* CuNi2Co3 (P4/mmm), on the lattice of PtNi2Co3: r²SCAN magnetic moment 1.19 μ_B/atom
* Ga4NAs3 (Cm): r²SCAN N(E) within ~0.4 eV of E_F 0.050 states/eV per atom
* MgTiF6 (magnesium hexafluorotitanate) (Fm-3m, No. 225): GGA-PBEsol (remark: without LO-TO splitting) highest Γ-point phonon frequency 666 cm-1
* Ge3SeTe2 (P3m1), +2.4% biaxial strain in the (0001) plane, other dimensions held: HSE calculated energy band gap 0.96 eV
* BiIn4 (P-3m1, No. 164): r²SCAN unit-cell parameter a 3.466 Å, lattice parameter c 13.38 Å, ρ 7.972 g cm⁻³, mean NN distance 3.312 Å, minimum first-shell distance around In 3.283 Å, maximum first-shell bond length around indium 3.466 Å
* Cu2YSi2 (I4/mmm, No. 139): DFT-LDA lowest optical phonon frequency at Γ (imaginary shown as negative) 118.0 cm-1
* ordered Ba0.5Ca0.5HfO3 (Imm2, No. 44): r²SCAN+D3(BJ)-ATM orientationally averaged electronic relative permittivity ε_r,∞ 4.221, long-wavelength refractive index n_∞ averaged over polarisation directions 2.055
* RhIr4Al5 (P4/mmm): HSE N(E) within ~0.2 eV of E_F 0.144 states/eV per atom
* InBSb2 (P-4m2), +0.8% uniaxial strain along [001]: GGA-PBEsol unit-cell parameter a 4.042 Å, lattice parameter c 6.221 Å, ρ 6.031 g cm⁻³, mean NN distance 2.464 Å, minimum first-shell distance around In 2.762 Å, maximum first-shell bond length around indium 2.762 Å
* AlAgPtCu (F-43m, No. 216): GGA-PBEsol (remark: doubtful: the cell is unstable against strain in DFT) second-order elastic constant C11 157.9 GPa, second-order elastic constant C12 173.7 GPa, second-order elastic constant C44 53.14 GPa
* ordered Mg0.5Zn0.5O (P4/mmm, No. 123), [110] axis strained uniaxially by -1%: GW (G0W0 from r²SCAN) calculated lowest direct band-gap energy E_dir 5.044 eV; vs experiment: Mg0.5Zn0.5O (alloy, P63mc): band gap 4.5 eV (film)
* LiBa2O3 (Immm, No. 71): GGA-PBEsol V/N 16.6 Å³ per atom
* AlMgSr2 (P4mm, No. 99): HISS calculated energy band gap 0.00 eV
* Ga3AlPAs3 (P3m1): AM05 calculated lowest direct band-gap energy E_dir 0.853 eV
* MgZr3C (Pm-3m): WC lowest optical phonon frequency at Γ (imaginary shown as negative) 173.3 cm-1
* ordered In0.25Ga0.5Al0.25As (Pmm2, No. 25), under biaxial strain of -1.6% in the (001) plane: r²SCANh calculated lowest direct band-gap energy E_dir 1.434 eV